compound & space group & system & theory & remark & result & observed \\
\hline
Pb2SmAl3O8 & Pn-3m & Tb on Sm's site, in the growth that favours it most & r²SCAN with HSE06 band edges & further charges may be stable; The perfect crystal gains by a distortion that a defect or a carrier set off in another calculation, so it is probably unstable at 0 K, and these numbers are for the undistorted form & defect formation energy at the valence band maximum (q = 0) 0.18 eV & - \\
C11H18CdO10 & P-1 & (100) surface, ending in O over H (out of CH2O), O, CH (out of CH2O), HO (out of CH2O), CHO (out of CH2O) and H, from the bulk band edges & hybrid DFT (HSE06) & - & ionization potential (IP) 6.43 eV & - \\
stannite-type Ag$_2$FeSnS$_4$ (1 1 0) & - & top layer Ag$_2$S$_2$, then FeSnS$_2$, from the bulk band edges & hybrid DFT (HSE06) & - & ionization potential (IP) 6.76 eV & - \\
hexagonal Ba$_{10}$Al$_3$Ge$_7$ (0001) & No. 193 & top layer half a plane of Ba, then 3 Ba & DFT (r2SCAN) & - & surface formation energy 0.43 J/m² & - \\
Ba3SrIrO6 & R-3c & (11-20) surface, ending in 2 Ba over 2 O & DFT (r2SCAN) & - & surface formation energy 0.77 J/m² & - \\
rhombohedral Bi$_8$Te$_3$ (10$\bar{1}$1) & No. 166 & top layer half a plane of Te, then Bi, Bi, Te, Bi, Bi and Bi & r²SCAN+rVV10 & - & isotropic surface stress f (tensile positive) 0.7 N/m & - \\
orthorhombic MgCd$_3$O$_4$ & No. 47 & Li dopant on a Mg site & hybrid DFT (HSE06) & further charges may be stable & (-/+) charge transition level above the VBM 0.03 eV; (-/+) charge transition level below the CBM 1.25 eV & - \\
monoclinic Ca(NH$_2$SO$_3$)$_2$·4H$_2$O & No. 15 & - & r²SCAN+rVV10 & - & cell volume per atom 9.0 Å³ per atom & - \\
cubic Cd$_8$Te$_7$Se & No. 216 & F dopant on a Te site, Wyckoff site 24g, x = 0.5, y = 0.25, z = 0.25, growth conditions minimizing the defect's E$_{form}$ & r²SCAN+rVV10 with HSE06 band edges & - & defect formation energy at the valence band maximum (q = +1) 0.49 eV; defect formation energy at the valence band maximum (q = -1) 2.71 eV & - \\
monoclinic SiSeS & No. 14 & F dopant on a Se site, at the chemical potential limit most favorable to the defect & r²SCAN+rVV10 with HSE06 band edges & - & formation energy ΔE$_f$ with the Fermi level at the center of the bandgap 1.74 eV & - \\
monoclinic GaAl$_3$N$_4$ (0 1 1) & No. 6 & top layer GaAlN$_2$, then Al$_2$N$_2$, from the bulk band edges & hybrid DFT (HSE06) & - & ionization potential (IP) 6.61 eV & - \\
rhombohedral AgZnF$_3$ & No. 148 & Ag and Zn on each other's sites, charge: 0 & DFT (r2SCAN) & - & formation energy of a close antisite pair 1.20 eV & - \\
tetragonal Ag$_2$CuPS$_4$ & No. 82 & - & DFT (r2SCAN) & - & d$_{NN}$(P–S) 2.07 Å; d$_{NN}$(Cu–S) 2.28 Å; d$_{NN}$(Ag–S) 2.53 Å & - \\
monoclinic C$_{16}$H$_{16}$ClNO$_4$ & No. 9 & - & r²SCAN+rVV10 & - & cell volume per atom 9.9 Å³ per atom & - \\
Yb3Pd & Pnma & dilute Cu solute & DFT (r2SCAN) & it replaces Pd & solution energy at the solubility limit -0.01 eV; misfit volume ΔV -0.3 Å³ per solute atom & - \\
orthorhombic CaTiO$_3$ & - & - & DFT (r2SCAN) & - & cell volume per atom 11.1 Å³ per atom & volume = 11.17 Å³/atom (298 K, diffraction) \\
hexagonal antiperovskite LiBa$_3$N (10$\bar{1}$1) & - & top layer Li, then Ba & r²SCAN+rVV10 & - & work function φ 2.14 eV & - \\
orthorhombic CsCuBr$_3$ (0 0 1) & No. 20 & top layer half a plane of CsBr, then Br & r²SCAN+rVV10 & - & surface formation energy 0.29 J/m² & - \\
CaAg2 & Imma & (011) surface, ending in CaAg over Ag & DFT (r2SCAN) & - & work function φ 3.01 eV & - \\
FeCo3 & P4/mmm & (001) surface, ending in Co over Fe, Co and Fe & DFT (r2SCAN) & - & work function φ 4.00 eV & - \\
monoclinic GaAl$_7$N$_8$ & No. 8 & Si dopant on a Ga site & hybrid DFT (HSE06) & - & (0/+) charge transition level above the VBM 5.17 eV; (0/+) charge transition level below the CBM 0.06 eV & - \\
ZnSnSb$_{0.5}$As$_{1.5}$ & No. 122 & random alloy & r²SCAN+rVV10 & - & average Zn–Sb bond length 2.61 Å; average Zn–As bond length 2.46 Å; average Sn–Sb bond length 2.78 Å; average Sn–As bond length 2.63 Å & - \\
cubic In$_3$AlAs$_4$ (2 1 0) & No. 215 & top layer half a plane of In, then As, from the bulk band edges & r²SCAN+rVV10 & - & ionization potential (IP) 5.24 eV & - \\
Ca4(CN2)N2 & Pnma & (101) surface, ending in Ca over N, N (out of CN), Ca, C (out of CN) and N & DFT (r2SCAN) & - & surface formation energy 0.82 J/m² & - \\